First-principles data

[revPBE0] CdZnSe₂ (space group Pmc2₁, No. 26): calculated energy gap = 2.59 eV [experiment: CdZnSe2 (alloy, F-43m): band gap = 2.1 eV (experimental value quoted from Adachi's 2009 compilation)]
[GW (G0W0@PBE)] mercuric bromide (space group Cmc2₁, No. 36), 1.5 GPa: calculated energy gap = 3.12 eV [experiment: HgBr2 (Cmc21) at ambient pressure: band gap = 3.3 eV]
[HSE06] CoCuO₄ (space group Cmmm, No. 65), with the lattice vectors of IrCuO₄: calculated energy gap = 0.00 eV
[rVV10] ScOBr (space group C2/m): calculated energy gap = 3.07 eV
[BLYP] PbGe₂S₃ (space group P2₁/m, No. 11), with the lattice vectors of PbGe₂Se₃: calculated energy gap = 0.55 eV
[HSE12] Ag2ZnGeSe2Te2 (space group C2): calculated energy gap = 0.86 eV
[HSE06] BSe (space group Fmm2): calculated energy gap = 2.67 eV
[PBEsol] Cs₂BaPb₂Te₄ (space group C2/m, No. 12), [001]–[010] shear strain: +3.6%: calculated energy gap = 0.80 eV
[PBEsol] SrPd₂In (space group Pmma, No. 51), biaxial ε_∥ = +1%, (001) plane: calculated energy gap = 0.00 eV
[HSE06] CaBiSbB₂O₇ (space group R3, No. 146): calculated energy gap = 3.66 eV
[r²SCAN-L] In₂Ga₂NAs₃ (space group P3m1, No. 156): calculated energy gap = 0.00 eV
[SCAN] cubic hafnium(IV) nitride, biaxial ε_∥ = +3%, (110) plane: calculated energy gap = 1.23 eV [experiment: unstrained Hf3N4 (I-43d): band gap = 1.8 eV (at an unstated temperature, by x-ray absorption and emission)]
[N12-SX] hafnium trisulfide (space group Cmcm, No. 63): calculated energy gap = 1.86 eV [experiment: HfS3 (ZrSe3 type, P21/m): optical gap = 2.8 eV (optical absorption)]
[HSE06] MnTiVS₄ (space group Cm, No. 8): calculated energy gap = 0.00 eV
[SOGGA] Ni2Mo3O8 (space group P63mc), +2% uniaxial strain along [0001], other dimensions held (remark: doubtful: a label or description may not fit the structure that was computed): calculated energy gap = 0.00 eV [experiment: unstrained Ni2Mo3O8 (polar hexagonal A2Mo3O8 (kamiokite type), P63mc): band gap = 1.7 eV (single crystal, optical transmittance)]
[TASK] SnS2 (space group P21/c), -3% biaxial strain in the (100) plane: calculated energy gap = 3.24 eV [experiment: unstrained SnS2 (P-3m1): band gap = 2.2 eV (298 K, direct)]
[CAM-B3LYP] aluminum telluride (space group Imm2, No. 44): calculated energy gap = 4.25 eV [experiment: Al2Te3 (phase not stated): band gap = 2.5 eV]
[r²SCAN] Ba₂La₂O₅ (space group P4/mmm, No. 123), with the lattice vectors of Ba₂Y₂O₅: calculated energy gap = 2.24 eV
[HSE06] Mg₂PbCl₆ (space group P3̄1m, No. 162), (0001) in-plane biaxial strain of +3%, no out-of-plane cell relaxation: calculated energy gap = 5.16 eV
[LDA] SnS (space group P63mc): calculated energy gap = 0.64 eV [experiment: SnS (orthorhombic, Pnma): band gap = 1.1 eV (approximate)]
[PBEsol] ZnInSiN₃ (space group Cc, No. 9): calculated energy gap = 1.56 eV
[optB88-vdW] krypton (space group Fm3̄m, No. 225): calculated energy gap = 7.05 eV [experiment: Kr (solid, Fm-3m): band gap = 11.7 eV]
[HSE06] antimony triiodide (space group C2/m, No. 12): calculated energy gap = 2.45 eV [experiment: SbI3 (R-3): band gap = 2.1 eV (single crystal, 295 K, optical absorption)]
[HSE06+D3] C₄H₄O₂ (space group P2₁, No. 4), 1.5 GPa: calculated energy gap = 4.90 eV